DFT results

compound & symmetry & system & method & remark & V/N [Å³ per atom] & experiment \\
\hline
tetragonal strontium tungstate & - & at p = 5 GPa & MACE-MPA-0 (machine-learned potential) & - & 14.5 & - \\
WMoN$_2$ & P3m1, No. 156 & P3m1-type order, 6% pairs of dissimilar atoms & DFT (PBEsol) & - & 9.9 & - \\
HgZnSe2 & P63mc & - & PBE+D3(BJ) & - & 25.9 & - \\
SiSe$_2$ (silicon diselenide) & P4$_2$/mnm, No. 136 & - & MACE-MPA-0 (machine-learned potential) & doubtful: it relaxed to a cell whose proportions differ from the given one's by over 8% & 23.5 & SiSe2 (Ibam): volume = 28.25 Å³/atom (diffraction) \\
15R-zinc sulphide & - & uniaxial [1-100] strain of +0.5% & PBE+D3(BJ) & - & 19.6 & unstrained ZnS (15-layer polytype, R3m): volume = 19.85 Å³/atom (diffraction) \\
manganese metagermanate ilmenite & - & - & PET-OMat-S (machine-learned potential) & - & 10.9 & MnGeO3 (Pbca): volume = 12.07 Å³/atom (diffraction) \\
PtIrSi & F-43m & - & SevenNet-l3i5 (machine-learned potential) & - & 15.4 & - \\
FeCoNi & Imm2, No. 44 & uniaxial [010] strain of +0.5% & DFT (PBEsol) & - & 10.7 & - \\
HfZr2O6 & Immm & - & DFT (PBE) & - & 11.1 & - \\
In$_2$SeS & P-6m2, No. 187 & - & rev-vdW-DF2 & - & 28.4 & - \\
NiCo$_3$Si$_4$ & R3, No. 146 & - & DFT (PBEsol) & - & 10.7 & - \\
Ga$_2$AlBN$_4$ & P3m1, No. 156 & at p = 8 GPa & DFT (PBEsol) & - & 9.5 & - \\
HgZnSSe & R3m, No. 160 & (0001) plane strained biaxially by -1.5% & PET-OMat-S (machine-learned potential) & - & 24.7 & - \\
KSc$_3$VP$_4$ & P-43m, No. 215 & - & PET-OMat-S (machine-learned potential) & - & 27.5 & - \\
MoSTe & P3m1, No. 156 & (0001) plane strained biaxially by +0.5% & rev-vdW-DF2 & - & 21.7 & - \\
In4Te2SeS & P3m1 & P3m1 order with 0% unlike pairs & PBE+D3(BJ) & - & 31.4 & - \\
CsKOs4O12 & I-4m2 & - & DFT (r2SCAN) & - & 14.3 & - \\
CoWP & Pnma, No. 62 & uniaxial [010] strain of -0.5% & CHGNet 0.3.0 (machine-learned potential) & doubtful: it relaxed to a cell whose proportions differ from the given one's by over 8% & 12.2 & - \\
TmFeBC & P4$_1$, No. 76 & - & DFT (PBE) & - & 12.5 & - \\
TiReGe & P-62m & +2% uniaxial strain along [11-20] & DFT (r2SCAN) & - & 15.1 & - \\
Mo2SSe3 & P-3m1 & - & PBE+D3(BJ) & - & 19.1 & - \\
Hf$_2$SrBaO$_6$ & P4/mmm, no. 123 & at 12 GPa & DFT-LDA & - & 13.0 & - \\
Sn$_4$S$_3$Se$_5$ & Cm, No. 8 & Cm-type order, 33% pairs of dissimilar atoms & PET-OMat-S+D3(BJ) (machine-learned potential) & - & 24.6 & - \\
GeSc$_2$Te$_4$ & I-4m2, No. 119 & - & DFT (PBEsol) & - & 28.0 & - \\